Computed values

compound; space group; system; functional; remark; result; experimental value
BaFe₂Se₃; Pnma, #62; -; vdW-DF3-opt2; in its own antiferromagnetic order; net magnetic moment μ 0.0 Bohr magnetons per atom; -
alpha-lithium nitride; -; -; rev-vdW-DF2; -; computed band gap 1.1 eV; band gap = 2.2 eV (300 K)
mullite-type BiMn₂O₅; -; -; r²SCAN+rVV10; -; volume per atom 11 Å³/atom; volume = 11.59 Å³/atom (diffraction)
FeSi-type osmium monosilicide; -; -; HSE06+D3; -; computed lowest direct bandgap 1.22 eV; band gap = 0.34 eV (direct)
gold(I) iodide; P4₂/ncm, #138; -; revPBE+D3; -; "lattice constant a 4.232 Å; lattice parameter c 13.593 Å"; a = 4.35, c = 13.73 Å (tetragonal, powder)
tungsten tetraboride; P6₃/mmc, #194; -; PBE; -; volume per atom 8 Å³/atom; -
platinum diselenide; P3̄m1, #164; -; r²SCANh; -; computed band gap 1.1 eV; PtSe2 (1T, P-3m1): band gap = 0.62 eV (film, bilayer, scanning tunneling spectroscopy)
rock-salt lanthanum monotelluride; -; -; r²SCAN+rVV10, at 300 K with vibrations; -; volume per atom 34 Å³/atom; volume = 33.32 Å³/atom (diffraction)
Li₂ZnGe; F4̄3m, #216; -; PBE+D3; -; ΔEf -0.4 eV per atom; -
tetragonal perovskite barium titanate; -; -; revPBE; -; ΔEf -2.9 eV per atom; formation enthalpy = -1660 kJ/mol (298 K, Barin's thermochemical tables)
zinc-blende AlP; F-43m; -; RPBE; -; "orientation-averaged shear modulus G 46.8 GPa; isotropic Young's modulus 117 GPa; effective isotropic Poisson ratio 0.252; C11 122 GPa; C12 57.2 GPa; C13 57.2 GPa"; -
Mn₂ZnAs₂; P3̄m1, #164; structure from r2SCAN relaxation; G0W0@HSE06; -; computed band gap 1.2 eV; -
Cs₂Hg₃S₄; Ibam, #72; -; HSEsol; -; "lattice constant a 6.287 Å; b-axis lattice constant 11.518 Å; lattice parameter c 14.324 Å"; a = 6.278, b = 11.601, c = 14.431 Å (293 K, diffraction, on the paper's own axes)
boron subphosphide; R3̄m, #166; -; vdW-DF2; -; volume per atom 9 Å³/atom; -
Ba₂SmInTe₅; Cmc2₁, #36; -; r²SCANh; -; "lattice constant a 4.588 Å; b-axis lattice constant 20.538 Å; lattice parameter c 14.340 Å"; a = 4.535, b = 20.151, c = 14.086 Å (153 K, diffraction, on the paper's own axes)
rock-salt chromium nitride; -; -; revTPSS; without LO-TO splitting; ω_max(Γ) 556 cm^-1; CrN (Fm-3m): highest zone-centre phonon = 403 cm⁻¹ (film, 300 K, far-infrared ellipsometry)
spinel iron orthogermanate; -; -; LAK; -; net magnetic moment μ 1.1 Bohr magnetons per atom; -
hcp zinc; P6₃/mmc, #194; -; B3LYP; -; volume per atom 17 Å³/atom; volume = 15.21 Å³/atom (diffraction)
Ba₂BiFeS₅; Pnma, #62; -; PBEsol; -; "lattice constant a 11.931 Å; b-axis lattice constant 8.847 Å; lattice parameter c 8.568 Å"; a = 12.096, b = 8.893, c = 8.824 Å (orthorhombic Pnma, powder, 300 K, synchrotron XRPD Rietveld, on the paper's own axes)
monticellite (CaMgSiO4); Pnma; -; SCAN; -; ΔEf -3.2 eV per atom; formation enthalpy = -540.6 kcal/mol, or -3.349 eV/atom (monticellite, 298 K)
InPS₄; I4̄, #82; -; rVV10; -; "lattice constant a 5.667 Å; lattice parameter c 9.229 Å"; a = 5.6 Å (tetragonal)
NaInTe₂; I4/mcm, #140; geometry: r2SCAN-rVV10; r²SCANh; -; computed lowest direct bandgap 1.62 eV; -
CuInTe2; I-42d; -; HSEsol; -; computed lowest direct bandgap 1.05 eV; band gap = 0.95 eV
rock-salt europium sulfide; -; -; RPBE; -; volume per atom 26 Å³/atom; volume = 26.58 Å³/atom (diffraction)
TiMn₂ Laves phase; -; -; RPBE; -; net magnetic moment μ 0.3 Bohr magnetons per atom; -
Cu3Au-type HfRh₃; -; -; PBE; -; volume per atom 15 Å³/atom; volume = 14.96 Å³/atom (diffraction)
orthorhombic perovskite lanthanum gallate; -; -; vdW-DF-cx; -; B0 171 GPa; bulk modulus = 165 GPa (second-order Birch-Murnaghan fit to published V-P data)
BiCu₃O₂(SeO₃)₂Cl francisite; -; -; r²SCAN+D3; -; "lattice constant a 6.301 Å; b-axis lattice constant 9.626 Å; lattice parameter c 7.200 Å"; a = 6.354, b = 9.63, c = 7.22 Å (diffraction, on the paper's own axes)
CsNbB₂O₆; Pmn2₁, #31; structure from r2SCAN relaxation; QSGW; -; computed band gap 7.2 eV; -
Na₂Ti₂Sb₂O; I4/mmm, #139; -; r²SCANh; -; "lattice constant a 4.164 Å; lattice parameter c 16.519 Å"; a = 4.153, c = 16.56 Å (diffraction)
LiH; Fm-3m; -; optB86b-vdW; -; "C33 81.7 GPa; C44 49.4 GPa; C66 49.4 GPa"; C44 = 47.2 GPa (0 K, adiabatic, 7Li isotope)
tin selenohypodiphosphate; P2₁/c, #14; -; B3LYP; it relaxed far from the starting structure; ΔEf -0.2 eV per atom; -